Computed values

formula, space group, system, theory, remark, result, observed
ScAlN2, P-4m2, -, PBEsol on HSE06 bands + spin-orbit coupling, doubtful, directionally averaged electron mobility at 300 K 280.0 cm² V⁻¹ s⁻¹; mobility of electrons within the basal plane at T = 300 K 298.0 cm² V⁻¹ s⁻¹; electron mobility along the c axis at 300 K 244.0 cm² V⁻¹ s⁻¹, -
intermetallic NaSn, P4/mmm, -, rev-vdW-DF2, -, theoretical band-gap energy 0.0 eV, -
TaHfC2, R-3m, -, DFT (LDA), -, average volume per atom 11 Å³ per atom, -
Hg3STe2, I-4m2, -, Stillinger-Weber (force field), -, C44 20.20 GPa; VRH Poisson's ratio 0.351; longitudinal wave velocity of the polycrystalline aggregate 2.958 km/s; polycrystalline transverse sound velocity 1.418 km/s; Debye characteristic temperature from elastic data 151.8 K, -
Al3SbAs2, I-4m2, -, PET-OMAD-S (machine-learned potential), -, formation energy per atom -0.3 eV per atom, -
θ-CuAl2, I4/mcm, at 3 GPa, PET-OMAD-S (machine-learned potential), -, average volume per atom 14 Å³ per atom, CuAl2 (I4/mcm) at ambient pressure: volume = 14.96 Å³/atom (diffraction)
fluorite-type strontium dichloride, -, -, PET-OMAD-S (machine-learned potential), -, VRH Poisson's ratio 0.325; longitudinal wave velocity of the polycrystalline aggregate 4.183 km/s; polycrystalline transverse sound velocity 2.131 km/s; Debye characteristic temperature from elastic data 235.6 K, "Poisson's ratio = 0.327 (fluorite, single crystal, 298 K, isotropic Hill average from single-crystal elastic constants, Brillouin scattering), longitudinal speed of sound = 4.3 km/s (195 K, orientational average), transverse speed of sound = 2.168 km/s (fluorite, single crystal, 300 K, isotropic Hill average from single-crystal elastic constants, ultrasonic pulse), Debye temperature = 235.7 K (fluorite, single crystal, 300 K, from elastic constants, isotropic Hill average from single-crystal elastic constants, ultrasonic pulse)"
rubidium silicofluoride, Fm-3m, -, DFT-PBEsol, -, average volume per atom 17 Å³ per atom, -
tantalum vanadium silicide (TaVSi), P3m1, -, PET-MAD-S 1.6 (machine-learned potential), -, C44 79.47 GPa; VRH Poisson's ratio 0.403; longitudinal wave velocity of the polycrystalline aggregate 4.801 km/s; polycrystalline transverse sound velocity 1.932 km/s; Debye characteristic temperature from elastic data 260.5 K, -
tantalum niobium phosphide (TaNbP2), Pc, -, DFT-PBE, -, formation energy per atom -1.0 eV per atom, -
MoTaCAs, P3m1, -, SevenNet-l3i5 (machine-learned potential), -, isotropic shear modulus μ (Hill approximation) 76.25 GPa; Hill-averaged Young's modulus 202.4 GPa; C11 289.1 GPa; C12 149.6 GPa; C13 137.0 GPa; C33 334.7 GPa, -
half-Heusler NiHfSi, -, -, DFT-PBEsol, without LO-TO splitting, highest-frequency Γ mode without LO–TO splitting 311 1/cm, -